First-principles data

rock-salt SnTe in Fm-3m, -1.6% uniaxial strain along [001] by PBEsol -> volume 30.6 Å3/atom; vs expt.: unstrained SnTe (Fm-3m): volume = 31.11 Å³/atom (diffraction)
Rb2PdH6 in Fm-3m by r2SCAN -> volume 17.2 Å3/atom
Ta5Mn4Ni in P4/mmm, +1% biaxial strain parallel to (001) by GAM -> volume 14.5 Å3/atom
V2Hf2S5Se3 in Pm by PBEsol+DMFT -> computed band gap E_g 0.00 eV
K2TiBr4I2 in C2/m, at 3 GPa by HSE06 -> maximum distance from I to its first-shell neighbors 2.727 Å, relative volume variation -16.72 %
CrRh in R-3m by r2SCAN (remark: not the ground state; doubtful) -> B_0 286 GPa
MoTiCSi in R3m by LDA -> density of states N(E) averaged over approximately E_F ± 0.2 eV 0.773 states/eV per atom, average v_F 3.395 10⁵ m/s
ZrNbSi2Bi2 in P4mm, -1.2% uniaxial strain parallel to [001] by mBEEF (remark: doubtful) -> density of states N(E) averaged over approximately E_F ± 0.2 eV 0.305 states/eV per atom
Na2SnCl6 in Fm-3m by r2SCAN -> electron band mass 0.45 m_e
Pd2Cd in C2/m, constrained to the Pd2In lattice by r2SCAN -> θ_D^el 254.5 K
Ta2Ru2Al in P4/mbm by TASK -> density of states N(E) averaged over approximately E_F ± 0.2 eV 0.620 states/eV per atom
AgPtCuAl5 in P4mm, constrained to the CoPtCuAl5 lattice by PBEsol -> reflectivity R(λ = 589 nm) 75.04 %, index of refraction n for 589 nm light 2.756, k at 589 nm 5.482, index of refraction n for 193 nm light 0.994, k at 193 nm 1.915
SrZrSeO6 in P312 by TASK -> computed direct gap E_g,dir 3.594 eV
C12H10Cl2ZnN2O4 in P-1 by HSE06+D3 -> maximum distance from O to its first-shell neighbors 1.235 Å
TaRu8 in I4/mmm, +0.5% uniaxial strain parallel to [001] by PET-OMat-S (machine-learned potential) -> volume 14.3 Å3/atom
Ca2MnI6 in P-31m, under an applied pressure of 0.5 GPa by rev-vdW-DF2 -> largest on-site spin moment 4.339 μB, E_MAE (easy axis > 0) -0.008 meV/atom, uniaxial magnetocrystalline anisotropy constant K_u (positive for easy axis) -0.035 MJ/m³, μ_orb of the most magnetic element 0.028 μB
Gd3O in P6_322 by PBEsol+U -> magnetization M 5.76 μB per atom
Co6Pd2Sn3Sb in Pmm2 by v2-sregTM -> computed band gap E_g 0.00 eV
Cs2LiScCl6 in Fm-3m by optPBE-vdW -> volume 27.5 Å3/atom; vs expt.: Cs2LiScCl6 (R-3m): volume = 27.66 Å³/atom (diffraction)
Sr3NbN3 in Cmcm by PBEsol -> volume 19.6 Å3/atom
HfTiNbSn in P4mm, +0.8% biaxial strain parallel to (001) by PET-OMAD-S (machine-learned potential) -> E_strained − E_unstrained 1.394 meV/atom, average of the two in-plane principal stresses (tension taken as positive) 1.467 GPa
rutile WO2 in P4_2/mnm, -1% biaxial strain parallel to (100) by HSE06 -> density of states N(E) averaged over approximately E_F ± 0.2 eV 0.141 states/eV per atom
B4NP2Sb in P3m1 by mBEEF -> computed band gap E_g 0.00 eV
TiMnCoSn in F-43m by PBEsol -> formation energy from the elements -0.31 eV atom⁻¹